{"compound": "ordered Pd2AgAl0.5Ga0.5", "space_group": "Pmmm, No. 47", "system": "1 + 1 superlattice", "method": "DFT-HSE06", "density of states within about 0.4 eV of the Fermi energy [states/eV per atom]": 0.245}
{"compound": "UPS", "space_group": "P4/nmm, No. 129", "method": "DFT-HSE06", "calculated band gap [eV]": 0.00, "lab value": "band gap 0 eV (metallic, no gap)"}
{"compound": "ordered Ta0.5Nb0.5N", "space_group": "Pmm2, No. 25", "system": "2 + 2 superlattice", "method": "DFT-PBEsol", "density of states within about 0.4 eV of the Fermi energy [states/eV per atom]": 0.138}
{"compound": "LaAg2AlIn", "space_group": "I4mm, No. 107", "system": "3 + 3 superlattice", "method": "DFT-PBEsol", "V/N [Å³ per atom]": 22.3}
{"compound": "PtMn2Ni2", "space_group": "P4/n, No. 85", "system": "2 + 2 superlattice", "method": "DFT-PBEsol", "V/N [Å³ per atom]": 11.3}
{"compound": "K2TiCl5", "space_group": "P4/mmm", "method": "rMS-RPBEl", "density of states within about 0.4 eV of the Fermi energy [states/eV per atom]": 0.254, "spin polarization near EF [%]": 100, "maximum local spin moment [μ_B]": 0.883}
{"compound": "Ge2BiAsSe2", "space_group": "Cm", "system": "1 + 1 superlattice", "method": "DFT (LDA)", "calculated band gap [eV]": 0.00}
{"compound": "Mg2SiAl2", "space_group": "P2/m, No. 10", "method": "WC", "calculated band gap [eV]": 0.00}
{"compound": "Sc3BiSeS", "space_group": "Pmmm, No. 47", "system": "1 + 1 superlattice", "method": "DFT-r2SCAN", "formation enthalpy [eV/atom]": -1.50}
{"compound": "YHf2C3", "space_group": "P-3m1", "method": "PET-OMat-S (machine-learned potential)", "formation enthalpy [eV/atom]": -0.67}
{"compound": "AgLaPd2Al2", "space_group": "P-3m1, No. 164", "method": "SevenNet-l3i5 (machine-learned potential)", "formation enthalpy [eV/atom]": -0.71}
{"compound": "BaAuSi", "space_group": "P-6m2, No. 187", "method": "DFT-HSE06", "calculated band gap [eV]": 0.00}
{"compound": "Cs3CuAgI", "space_group": "Pmma, No. 51", "system": "2 + 2 superlattice", "method": "WC", "remark": "doubtful: it includes the strain energy of another functional's geometry", "formation enthalpy [eV/atom]": -0.38}
{"compound": "ordered Mn2FeAl0.5Ga0.5", "space_group": "Pmmm, No. 47", "system": "2 + 2 superlattice", "method": "DFT-HSE06", "calculated band gap [eV]": 0.00}
{"compound": "CoNi", "space_group": "P4/nmm, No. 129", "system": "2 + 2 superlattice", "method": "PBEsol+SOC", "density of states within about 0.4 eV of the Fermi energy [states/eV per atom]": 1.200, "maximum local spin moment [μ_B]": 1.600, "maximum absolute local orbital moment [μ_B]": 0.070, "lab value": "CoNi (Fm-3m): ordered moment 1.8 μB (for Co, neutron diffraction)"}
{"compound": "LaYFe2C4", "space_group": "P1, No. 1", "system": "2 + 2 superlattice", "method": "DFT-HSE06", "magnetization M [μ_B/atom]": 0.39}
{"compound": "AgCuAl2Se2Te2", "space_group": "C2", "method": "DFT-HSE06", "ρ_calc [g/cc]": 5.064, "nearest-neighbor distance averaged over all atoms [Å]": 2.509, "lattice constant a [Å]": 8.493, "lattice parameter b [Å]": 11.54, "unit-cell edge length c [Å]": 5.975, "angle between the a and c axes of the conventional cell [°]": 134.3}
{"compound": "Mg2C", "space_group": "Fm-3m", "method": "PBEsol+D3", "bulk modulus K [GPa]": 100, "lab value": "bulk modulus 87 GPa (cubic)"}
{"compound": "B1 InSe", "method": "MS-B86bl", "V/N [Å³ per atom]": 25.4}
{"compound": "ZnCoPd6", "space_group": "P-3m1", "system": "2 + 2 superlattice", "method": "PBEsol+DMFT", "largest local d moment surviving at long times in the paramagnet [μ_B]": 1.872, "maximum short-time (τ = 0) d-shell moment [μ_B]": 1.999}
{"compound": "EuCaMgPAs", "space_group": "Cmc21", "method": "DFT-r2SCAN", "magnetization M [μ_B/atom]": 1.40}
{"compound": "ordered ZnSn0.5Ge0.5As2", "space_group": "I-4, No. 82", "system": "1 + 1 superlattice", "method": "PBEsol+D3(BJ)", "remark": "doubtful: it includes the strain energy of another functional's geometry", "formation enthalpy [eV/atom]": -0.07}
{"compound": "CuAuS2F2", "space_group": "P2/m", "system": "1 + 1 superlattice", "method": "r2SCAN+D3(BJ)", "ρ_calc [g/cc]": 5.918, "nearest-neighbor distance averaged over all atoms [Å]": 1.982, "lattice parameter b [Å]": 5.169, "unit-cell edge length c [Å]": 7.597, "angle between the a and c axes of the conventional cell [°]": 94.44, "mean interatomic distance between copper and its 3 nearest neighbouring atoms [Å]": 2.021}
{"compound": "TaNbGa", "space_group": "I4mm, No. 107", "method": "PET-OMat-S (machine-learned potential)", "V/N [Å³ per atom]": 17.4}